DFT results

| Crystal | Space group | Method | Electrons' onset of fast impact ionisation by G0W0 [eV] | Calculated band gap by G0W0, as the ionisation rates use it [eV] | Holes' onset of fast impact ionisation by G0W0 [eV] | Lifetime of electrons 15 eV above the conduction bottom by G0W0 [fs] | measured |
|---|---|---|---|---|---|---|---|
| MgSc2S4 | Fd-3m | G0W0 from r²SCAN | 6.72 | 3.38 | 11.6 | 0.55 | band gap = 3.0 eV (powder, 300 K, optical) |
| cesium silver antimony chloride double perovskite | - | G0W0 from r²SCAN | 7.09 | 2.70 | 5.8 | 1.34 | - |
| In4Te3 (tetraindium tritelluride) | Pnnm | G0W0 from r²SCAN | 3.93 | 0.57 | 3.3 | 0.45 | band gap = 0.48 eV (In4Se3 type, orthorhombic, direct) |
| Sr3MoO6 | P21/c | G0W0 from r²SCAN | 9.46 | 4.29 | 14.1 | 1.27 | - |
| MgGa2Se2S2 | R-3m | G0W0 from r²SCAN | 7.97 | 2.91 | 6.2 | 0.75 | - |
| BaIn4Te7 | Pmn21 | G0W0 from r²SCAN | 5.29 | 1.90 | 3.8 | 0.52 | - |
| B20 RuGe | P213 | G0W0 from r²SCAN | 2.06 | 0.29 | 1.6 | 0.61 | band gap = 0.15 eV (B20 cubic, ceramic, electrical resistivity) |
| ZrS3 (zirconium trisulfide) | P21/m | G0W0 from r²SCAN | 5.99 | 2.26 | 4.3 | 0.58 | band gap = 1.91 eV |
| CdClF | R-3m | G0W0 from r²SCAN | 11.81 | 5.70 | 13.5 | 2.15 | - |
| InAlO3 | P63/mmc | G0W0 from r²SCAN | 13.01 | 4.83 | 11.9 | 4.79 | - |
| CdAs2O6 (cadmium metaarsenate) | P-31m | G0W0 from r²SCAN | 10.66 | 4.86 | 7.4 | 5.60 | - |
| GaAlBr4 | Pnna | G0W0 from r²SCAN | 7.84 | 6.64 | 13.4 | 0.95 | - |
| BeCdSi2P4 | I-4 | G0W0 from r²SCAN | 5.56 | 2.25 | 4.8 | 0.53 | - |